{"compound": "Cs2AgPbBr6", "space_group": "I4/m", "method": "r2SCAN meta-GGA", "atomic volume [A^3/atom]": 35.8}
{"compound": "Ag6Ni2RhAu3", "space_group": "Cmmm, no. 65", "method": "PET-OMat-S (machine-learned potential)", "atomic volume [A^3/atom]": 16.3}
{"compound": "Ir2SnPb", "space_group": "Amm2, no. 38", "method": "BEEF-vdW", "atomic volume [A^3/atom]": 21.2}
{"compound": "ScTiIrNi", "space_group": "F-43m, no. 216", "method": "r2SCAN+rVV10", "atomic volume [A^3/atom]": 15.0}
{"compound": "La4Te2SeS5", "space_group": "P1, no. 1", "method": "PET-OMAD-S (machine-learned potential)", "atomic volume [A^3/atom]": 25.4}
{"compound": "Sr2YO3", "space_group": "C2/m, no. 12", "method": "r2SCAN meta-GGA", "atomic volume [A^3/atom]": 15.8}
{"compound": "MgCu2SiS2Te2", "space_group": "Fmm2, no. 42", "method": "DFT (PBEsol)", "atomic volume [A^3/atom]": 22.2}
{"compound": "MgCd2Se2Te", "space_group": "Cmc2_1, no. 36", "method": "MACE-MPA-0 (machine-learned potential)", "atomic volume [A^3/atom]": 31.2}
{"compound": "PdAl2", "space_group": "Fm-3m, no. 225", "method": "r2SCAN meta-GGA", "atomic volume [A^3/atom]": 17.1}
{"compound": "Ta3TeSe5", "space_group": "Cm, no. 8", "method": "HSE06+D3(BJ)", "atomic volume [A^3/atom]": 20.9}
{"compound": "PbO2", "space_group": "C2/m", "method": "MACE-MPA-0 (machine-learned potential)", "atomic volume [A^3/atom]": 15.4, "lab value": "PbO2 (P42/mnm): volume = 13.88 Å³/atom (diffraction)"}
{"compound": "Rh3Ni4", "space_group": "I4/mmm, no. 139", "method": "r2SCAN meta-GGA", "atomic volume [A^3/atom]": 12.2}